First-principles data

Compound & Space group & System & Functional & Remark & WF [eV] & expt. \\
\hline
Sn2PbSi & P21/m & (010) surface, 6.7 Å film & LDA & - & 4.7 & - \\
vacancy-ordered double perovskite cesium hexachlorotungstate(IV) & #225 & (110) face, 10.7 Å film & r2SCAN & - & 4.2 & - \\
cubic LiMg2Ag & #225 & (110) face, 9.4 Å film & WC & - & 3.9 & - \\
Pd5PtGe3 & Amm2 & (010) surface, 17.3 Å film & PBE & - & 4.5 & - \\
rhombohedral AgAuSSe & #160 & (11-20) face, 8.0 Å film & PW91 & - & 5.7 & - \\
Mo3WSi8 & Immm & (010) surface, 7.9 Å film & PBE & - & 4.4 & - \\
Ru2Pt2NiAl5 & P4mm & (110) surface, 4.4 Å film & PBEsol & - & 4.7 & - \\
trigonal AlB2P2As & #156 & (11-20) face, 5.0 Å film & r2SCAN & - & 5.4 & - \\
YBr & P-3m1 & sheet, 2 layers & r²SCAN+SOC & - & 4.5 & - \\
trigonal Nb2Mn & #164 & (0001) face, 5.7 Å film & PBE & doubtful & 3.4 & - \\
rhombohedral AgCrTe2 & #160 & (11-20) face, 8.2 Å film & r2SCAN & - & 5.0 & - \\
orthorhombic ordered Ga0.2Al0.8Sb & #44 & (100) face, 6.5 Å film & PBEsol & doubtful & 4.9 & - \\
TiSTe & - & P substituting for S in a sheet, under +3% of biaxial strain in its plane, 1 in 12 & PBEsol & doubtful & 5.2 & - \\
monoclinic CrNbS2Se2 & #10 & 2D sheet, 1 layer & rev-vdW-DF2 & - & 5.5 & - \\
TaGe2 (tantalum digermanide) & - & (0001) surface slab, about 9 Å thick, with Al for the outermost Ge & LDA & - & 4.4 & - \\
trigonal PtCuAl3 & #156 & (11-20) face, 6.4 Å film & PBE & - & 4.6 & - \\
NbS2 & - & sheet & optB88-vdW & - & 6.4 & - \\
VCr2SeSTe4 & - & sheet & r2SCAN & doubtful & 4.9 & - \\
monoclinic Ni3In2Bi2 & #12 & (001) face, 5.1 Å film & r2SCAN & - & 4.2 & - \\
monoclinic Co2AgCu2 & #12 & (001) face, 4.3 Å film & RPBE & - & 4.0 & - \\
B2 AlNi & Pm-3m & (110) surface, 22.5 Å film & LDA & - & 4.8 & work function 4.8 eV (single crystal, (110) face) \\
rhombohedral CoNi & #166 & (11-20) face, 4.9 Å film & r²SCAN+rVV10 & - & 4.5 & - \\
ScInN2 & P4/mmm & (110) surface, 6.8 Å film & LDA & - & 4.1 & - \\
tetragonal Ti4O5 & #87 & (100) face, 13.3 Å film & PBE & - & 2.6 & - \\